We ran mBEEF on the (001) surface of CaNiSi2 (Cmcm) (3.9 Å film) and found that its D(E) averaged from about 0.2 eV below to about 0.2 eV above EF is 0.574 states/eV per atom.
We ran PET-OMat-S+D3(BJ) (machine-learned potential) on Mg6SeSTe4 (Cm) and found that its enthalpy of formation is -0.98 eV/atom.
We ran GGA-PBEsol on Ca2Ni6Cu3Ag (Imm2) and found that its calculated energy gap is 0.00 eV.
When a neutral Se vacancy (site 7 of 7) in Hf4Se7Te (P3m1) (36-atom cell) is calculated with rVV10, the D(E) averaged from about 0.4 eV below to about 0.4 eV above EF is 0.345 states/eV per atom.
In experiments on bulk In0.5Ga0.5P (alloy, F-43m), the band gap is 1.9 eV (298 K, direct, random alloy (disordered Ga/In)). We ran HISS on the (010) surface of ordered In0.5Ga0.5P (Cm) (6.0 Å film) and found that its calculated lowest direct bandgap is 1.597 eV.
Measurements on Ag2GeS3 (Cmc21) find a band gap of 2.04 eV (powder, UV-vis diffuse reflectance). When Ag2GeS3 (Imm2) is calculated with HSE06 hybrid DFT, the calculated energy gap is 0.92 eV.
When Mn3CoFe6Ni6 (I4mm) is calculated with GGA-PBEsol, the enthalpy of formation is 0.05 eV/atom.
When W substituting for vanadium (W_V) in mcbirneyite (copper(II) orthovanadate) (1 in 4) is calculated with r2SCAN meta-GGA, the lattice parameter a is 5.207 angstrom, the cell parameter along the b axis is 5.380 angstrom, the unit cell dimension c is 6.561 angstrom, the average distance from the dopant site to its 4 nearest neighbors is 1.792 angstrom and the change in average atomic volume is 2.700 %.
We ran r2SCAN meta-GGA on In substituting for Cr (In_Cr) in C15 TiCr2 (1 in 16) and found that its D(E) averaged from about 0.4 eV below to about 0.4 eV above EF is 0.804 states/eV per atom.
When a neutral Au vacancy (V_Au) in MgAuCu2 (P4/mmm) (32-atom cell) is calculated with r2SCAN meta-GGA, the D(E) averaged from about 0.4 eV below to about 0.4 eV above EF is 0.289 states/eV per atom.
We ran rMS-RPBEl on neutral interstitial O (O_i) in ordered WS1.5Se0.5 (Imm2) (24-atom cell) and found that its calculated largest spacing between adjacent energy levels near the Fermi level is 0.686 eV and its calculated electronic gap between occupied and empty levels is 0.686 eV.
We ran HSE06 hybrid DFT on Sr4Cd2Bi3Sb (Cm) and found that its average nearest-neighbor distance around Sb (CN = 2) is 3.024 angstrom and its average nearest-neighbor distance around Bi (CN = 2) is 2.995 angstrom.
We ran OFR2 on Ca5Ag (C2/m) and found that its D(E) averaged from about 0.2 eV below to about 0.2 eV above EF is 1.038 states/eV per atom.
We ran HSE12s on CaMgY2 (P4/mmm) and found that its D(E) averaged from about 0.2 eV below to about 0.2 eV above EF is 0.769 states/eV per atom and its average vF is 2.453 10⁵ m/s.
We ran GGA-PBEsol on ZrMn4In (F-43m) and found that its lattice parameter a is 6.871 angstrom.
When the (101) surface of Ba2Rh (P42/mnm) (7.7 Å film) is calculated with HSE06 hybrid DFT (remark: doubtful: it includes the strain energy of another functional's geometry), the surface energy is 0.39 J m⁻².
When Lu substituting for La (Lu_La) (site 2 of 2) in La3Pt2Ge4 (C2/m) (16.7% Lu) is calculated with r2SCAN meta-GGA, the lattice parameter a is 11.31 angstrom, the cell parameter along the b axis is 4.340 angstrom, the unit cell dimension c is 8.501 angstrom, the average distance from the dopant site to its 12 nearest neighbors is 3.235 angstrom and the change in average atomic volume is -2.428 %.
We ran r2SCAN+D3(BJ)-ATM on the (11-20) surface of ordered Zr0.5Ti0.5NbN2 (P3m1) (6.0 Å film) and found that its vacuum work function is 3.74 eV.
We ran optB86b-vdW on Y2PoTe (P4/mmm) and found that its V/N is 29.9 Å^3/atom.
When the (101) surface of Nb5AlSn2 (I4/mcm) (4.6 Å film) is calculated with r2SCAN meta-GGA, the D(E) averaged from about 0.2 eV below to about 0.2 eV above EF is 0.743 states/eV per atom.
We ran HISS on As substituting for O (As_O) (6-fold site) in orthorhombic potassium metaniobate (1 in 18) and found that its calculated largest spacing between adjacent energy levels near the Fermi level is 1.701 eV, its calculated electronic gap between occupied and empty levels is 1.701 eV, its total spin moment per cell is 1 μ_B and its maximum local spin moment is 0.450 μ_B.
We ran r2SCAN meta-GGA on In substituting for Sn in Sr2HfSnO6 (I4/m) (1 in 4) and found that its ΔE_sub is 2.72 eV.
When Pt substituting for Ga (Pt_Ga) in MnGa4 (Im-3m) (1 in 32) is calculated with GGA-PBEsol, the D(E) averaged from about 0.4 eV below to about 0.4 eV above EF is 0.350 states/eV per atom, the total spin moment per cell is 0.000 μ_B and the maximum local spin moment is 0.787 μ_B.
We ran GGA-PBEsol on Si substituting for Al (Si_Al) in Rh2NiAl (P4/mmm) (1 in 8) (remark: doubtful: the average over energy may be far from the value at the Fermi level itself, and can even change the other way) and found that its D(E) averaged from about 0.4 eV below to about 0.4 eV above EF is 0.993 states/eV per atom.